Calculated properties

When Tl3AsSe3 (R3m) is measured, the volume is 28.50 Å³/atom (diffraction).
Q: What does PBE give for Tl₃AsSe₃ (R3m, #160)?
A: The volume is 31.8 Å^3/atom.

Q: What does PBEsol+D3(BJ) give for Sr₂S₃ (I4₁md, #109)?
A: The volume is 23.2 Å^3/atom.

Q: What does PBE give for VCrH (Cm)?
A: The volume is 9.0 Å^3/atom.

Q: What does PET-MAD-S 1.6 (machine-learned potential) give for NbP (I4₁md, #109)?
A: The volume is 16.0 Å^3/atom.

In the lab, Al2O3 (C2/m) shows a volume of 9.37 Å³/atom (diffraction).
Q: What does PBEsol give for theta-Al₂O₃?
A: The volume is 9.4 Å^3/atom.

Task: estimate the PBE result for ordered HfSnTe₁.₅S₀.₅Se₂ (P1, #1).
Answer: volume 37.2 Å^3/atom

Task: estimate the PBEsol result for LaLu (P6̄m2, #187).
Answer: volume 31.1 Å^3/atom

Task: estimate the SevenNet-0 (machine-learned potential) result for Hf2Zr2SiGe3O16 (P-4m2).
Answer: volume 11.8 Å^3/atom

Task: estimate the PBEsol result for Si3C2Ge (Imm2).
Answer: volume 13.0 Å^3/atom

Task: estimate the r2SCAN result for NbTaC (P3m1, #156).
Answer: volume 14.0 Å^3/atom

Q: What does PET-OMat-S (machine-learned potential) give for PtTiSi₂ (Pmn2₁, #31)?
A: The volume is 14.5 Å^3/atom.

Task: estimate the MS2 result for ordered Ti₀.₇₅Zr₀.₂₅O₂ (P4̄2m, #111).
Answer: volume 10.1 Å^3/atom

Task: estimate the PBEsol result for Ga2Te5 (I4/m).
Answer: volume 30.1 Å^3/atom

Task: estimate the PBEsol+D3(BJ) result for BaSrS3 (I41md).
Answer: volume 25.3 Å^3/atom

Q: What does PBEsol give for KRb2Au3Sb2 (R-3m)?
A: The volume is 31.6 Å^3/atom.

Q: What does PET-OMat-S (machine-learned potential) give for Fe2CoCu (Pmmm)?
A: The volume is 11.4 Å^3/atom.